Calculations on luzonite-type InGa3P4 (P-43m) with PET-OMAD-S (machine-learned potential) yield a bulk modulus B$_0$ of 75 GPa.
With DFT (PBE), we obtain for Sc2C (P-3m1) a minimum optical phonon frequency ω$_{min}$ at the Γ point (imaginary modes negative) of 204.3 cm-1.
Calculations on tetragonal ordered Ge$_{0.5}$Si$_{0.5}$C (P$\bar{4}$m2) with PBEsol0 yield a theoretical E$_{gap}$ of 2.96 eV.
Calculations on zuktamrurite (iron diphosphide) with PBE0 yield a theoretical direct gap E$_g$,dir of 2.446 eV.
With r2SCAN meta-GGA, we obtain for hexagonal rhenium diboride an e-ph resistivity at 300 K (I ∥ ab) of 12.68 μΩ cm, a ρ$_{ph}$(300 K) along c of 2.980 μΩ cm, an electron-phonon coupling strength λ of 0.230 and a mean free path of electrons at 300 K of 17.68 nm.
Calculations on Al3SbAs2 (I-4m2) with PET-OMAD-S (machine-learned potential) yield a bulk modulus B$_0$ of 60 GPa.
With r2SCAN meta-GGA, we obtain for trigonal Zn$_2$SrSb$_2$ (P$\bar{3}$m1) ((0001) biaxial strain, ε = +1.5%) an E$_{strain}$ of 3.760 meV/atom and a half-trace of the in-plane stress tensor (compression negative) of 1.431 GPa.
Calculations on rock salt barium selenide (Fm$\bar{3}$m) ((001) biaxial strain, ε = -0.5%) with r2SCAN+D4 yield a volume of 36.1 Å³/atom. In the lab, unstrained BaSe (Fm-3m) shows a volume of 35.94 Å³/atom (diffraction).
With PBE+D4, we obtain for cubic gold(I) sulfide (Au$_2$S) (Pn$\bar{3}$m) (P = 1 GPa) a theoretical E$_{gap}$ of 1.97 eV.
Calculations on wurtzite ZnS (P63mc) (-0.8% biaxial strain in the (0001) plane) with DFT (PBEsol) yield a lattice parameter a of 3.751 Å, a lattice constant c of 6.237 Å, a crystallographic density D$_x$ of 4.259 g/cm3, a mean nearest-neighbor separation of 2.309 Å, a shortest Zn nearest-neighbour distance of 2.309 Å and a maximum first-shell Zn–neighbour separation r$_{max}$ of 2.318 Å. When unstrained ZnS (wurtzite 2H, P63mc) is measured, the density is 4.09 g/cm³ (X-ray density). When unstrained ZnS (wurtzite, P63mc) is measured, a = 3.814, c = 6.257 Å.
With PBE+D3(BJ), we obtain for rock salt lanthanum monosulfide a density of states N(E) averaged over approximately E$_F$ ± 0.2 eV of 0.555 states/eV per atom and an avg. Fermi velocity v$_F$ of 7.144 10⁵ m/s.
Calculations on rock salt tantalum carbide (Fm$\bar{3}$m) with DFT (PBE) (remark: doubtful) yield a density of states N(E) averaged over approximately E$_F$ ± 0.4 eV of 0.320 states/eV per atom.
Calculations on cubic lithium barium fluoride (LiBaF$_3$) (Pm$\bar{3}$m) (P = 8 GPa) with DFT (PBEsol) (remark: without LO-TO splitting) yield a highest Γ-point phonon frequency of 472 cm-1.
Calculations on hcp hafnium (P = 6 GPa) with DFT (PBEsol) yield a volume of 20.5 Å³/atom. When Hf (P63/mmc) at ambient pressure is measured, the volume is 22.38 Å³/atom (diffraction).
Calculations on rock-salt ScSe (Fm-3m) with PET-OMAD-S (machine-learned potential) (remark: without LO-TO splitting) yield a highest Γ-point phonon frequency of 246 cm-1.
Calculations on alpha-quartz silica ((0001) biaxial strain, ε = +1%) with non-SCC DFTB (tight binding) yield a volume of 12.5 Å³/atom. Experimentally, unstrained SiO2 (P3121) has a volume of 12.58 Å³/atom (diffraction).
With DFT (PBEsol), we obtain for rhombohedral B$_2$AsSb (R3m) (+1.5% strain applied along the [0001] axis) a longitudinal wave velocity of the polycrystalline aggregate of 6.566 km s⁻¹, a polycrystalline transverse sound velocity of 4.183 km s⁻¹ and a θ$_D$^el of 544.5 K.
Calculations on trigonal ordered Sc$_{0.5}$Al$_{0.5}$N (P3m1) ((0001) biaxial strain, ε = -3%) with DFT (PBEsol) yield a theoretical direct gap E$_g$,dir of 2.919 eV.
Calculations on hexagonal WTiN$_2$ (P$\bar{6}$m2) with DFT (PBEsol) yield a crystallographic density D$_x$ of 11.08 g/cm3, a mean nearest-neighbor separation of 2.139 Å, a lattice parameter a of 2.842 Å, a lattice constant c of 5.565 Å and a mean Ti-site bond distance (CN = 6) of 2.177 Å.
Calculations on villiaumite (sodium fluoride) (+2% strain applied along the [111] axis) with r2SCAN+D3(BJ) yield a theoretical direct gap E$_g$,dir of 7.261 eV. When unstrained NaF (Fm-3m) is measured, the band gap is 11.0 eV.
With DFT-LDA, we obtain for cubic lithium (Li) (Fm$\bar{3}$m) ((110) biaxial strain, ε = +2.4%) (remark: doubtful) an E$_{strain}$ of 1.131 meV/atom.
With WC, we obtain for gamma-molybdenum monocarbide (P$\bar{6}$m2) a volume of 10.2 Å³/atom.
With WC, we obtain for NaZn3 (Pm-3m) (remark: doubtful) a density of states N(E) averaged over approximately E$_F$ ± 0.2 eV of 0.320 states/eV per atom and an avg. Fermi velocity v$_F$ of 11.66 10⁵ m/s.
With PET-OMAD-S (machine-learned potential), we obtain for cubic SnAuLi$_2$ (F$\bar{4}$3m) (P = 4 GPa) a volume of 15.7 Å³/atom. In experiments on SnAuLi2 (F-43m) at ambient pressure, the volume is 16.68 Å³/atom (diffraction).
With r2SCAN meta-GGA, we obtain for RbICl2 (R-3m) a theoretical direct gap E$_g$,dir of 2.712 eV.
With PET-OMAD-S (machine-learned potential), we obtain for orthorhombic ZrHfCo$_4$Si$_4$ (Cmmm) a volume of 13.1 Å³/atom.
With PW91, we obtain for B2 cobalt aluminide (P = 15 GPa) a volume of 10.9 Å³/atom.
Calculations on cubic PbCuLi$_2$ (F$\bar{4}$3m) with PET-OMat-S (machine-learned potential) yield a volume of 16.8 Å³/atom.
Calculations on tetragonal PdMoSi$_2$ (P4/mmm) with DFT (PBE) yield a density of states N(E) averaged over approximately E$_F$ ± 0.2 eV of 0.562 states/eV per atom and an avg. Fermi velocity v$_F$ of 3.877 10⁵ m/s.
Calculations on PtCuAl2 (P-6m2) with DFT (PBEsol) (remark: doubtful) yield an avg. Fermi velocity v$_F$ of 6.654 10⁵ m/s.
Calculations on trigonal GaBNP (P3m1) ((0001)-plane biaxial strain: +3%, cell clamped out of plane) with DFT (PBE) yield an electron effective mass of 0.22 m0.
With r2SCAN meta-GGA, we obtain for cubic potassium hexachlorotungstate(IV) (K$_2$WCl$_6$) (Fm$\bar{3}$m) a volume of 25.9 Å³/atom.